Simulation summary

HSE03 gives Mg2Cd3S3Se2 (space group R3m) (+3% biaxial strain in the (0001) plane, other dimensions held) a computed smallest direct gap of 1.703 eV. DFT (r2SCAN) predicts that Ta2O5 (space group Pmmn) (-1% biaxial strain in the (001) plane) has a computed smallest direct gap of 3.673 eV. In the lab, unstrained Ta2O5 (Amm2) shows a band gap of 4.0 eV (powder, diffuse reflectance). hybrid DFT (HSE06) gives LaSc3GaN5 (space group R3m) a computed smallest direct gap of 1.617 eV. hybrid DFT (HSE06) predicts that zincblende indium antimonide has a computed smallest direct gap of 0.261 eV. Measurements on it find a band gap of 0.24 eV (zinc blende). PBEsol0 gives La4Se3O4 (space group Amm2) a computed smallest direct gap of 3.044 eV. When La4Se3O4 (Amm2) is measured, the band gap is 1.89 eV (diffuse reflectance). TASK gives ZrSn3S6Se2 (space group R-3m) (lattice parameters set to TiSn3S6Se2 values) a computed smallest direct gap of 1.197 eV. hybrid DFT (HSE06) predicts that Cs2AgRhCl6 (space group Fm-3m) has a computed smallest direct gap of 2.319 eV. r2SCAN+D3(BJ) predicts that Sb6S3Se2Te4 (space group Cm) (at 3 gigapascals) has a computed smallest direct gap of 0.287 eV. DD-RSH-CAM predicts that Sr2BeN2 (space group I4/mmm) has a computed smallest direct gap of 2.358 eV. SG4 gives SnGeO4 (space group I-4m2) ((001)-plane biaxial strain: -2.4%, cell clamped out of plane) a computed smallest direct gap of 2.332 eV. HISS gives Al4PAs2Sb (space group P-4m2) a computed smallest direct gap of 1.903 eV. r2SCAN+rVV10 gives In2As2STe5 (space group R3m) a computed smallest direct gap of 0.724 eV. DSH predicts that Cd3PClI2 (space group Pm) has a computed smallest direct gap of 2.884 eV. hybrid DFT (HSE06) predicts that YIn2AlN4 (space group Pm) has a computed smallest direct gap of 2.014 eV. r2SCANh gives SnGe3O8 (space group C2/m) a computed smallest direct gap of 3.067 eV. DFT (LDA) predicts that Ga3B4P7 (space group I-4m2) (at 3 gigapascals) has a computed smallest direct gap of 0.181 eV. revM11 predicts that Ca2MgAsSb (space group Cmc21) (at 6 gigapascals) has a computed smallest direct gap of 6.117 eV. PBEsol+U predicts that LN-type zinc metatitanate has a computed smallest direct gap of 3.470 eV. Measurements on ZnTiO3 (R-3) find a band gap of 3.1 eV. B3PW91 gives SnSbO2I (space group I4mm) a computed smallest direct gap of 2.884 eV. hybrid DFT (HSE06) gives HgCd2SSe2 (space group P3m1) a computed smallest direct gap of 0.821 eV and a hole mass (harmonic mean over directions) of 0.203 m_e. hybrid DFT (HSE06) gives KHSe (space group R3m) a computed smallest direct gap of 3.803 eV. hybrid DFT (HSE06) predicts that Cs4AuCuAs2 (space group C2/m) (at 8 gigapascals) has a computed smallest direct gap of 1.395 eV. DFT (LDA) predicts that SnHfSi2O8 (space group P2/m) (lattice parameters set to SnGeSi2O8 values) has a computed smallest direct gap of 2.225 eV. revM11 predicts that Mg2SiTe4 (space group I-42m) has a computed smallest direct gap of 7.196 eV. DFT-PBEsol predicts that Cd3ZnS3Se (space group P3m1) has a computed smallest direct gap of 0.718 eV. GW (G0W0@r2SCAN) predicts that KBrCl2 (space group P63/mmc) has a computed smallest direct gap of 5.852 eV. GW (G0W0@r2SCAN) predicts that InGa5ScN7 (space group R3m) has a computed smallest direct gap of 2.000 eV. GW (G0W0@PBEsol) gives Li2YAlO4 (space group I-42m) a computed smallest direct gap of 7.296 eV. hybrid DFT (HSE06) gives LiYS2 (space group I41/amd) a computed smallest direct gap of 2.940 eV. OFR2 predicts that MgCdZn2O4 (space group Pmm2) has a computed smallest direct gap of 0.763 eV. HSE12+SOC predicts that LuTaS4 (space group C2/c) has a computed smallest direct gap of 1.685 eV. r2SCAN+D4 predicts that CdHg2Zn2Se5 (space group R3m) has a computed smallest direct gap of 0.310 eV.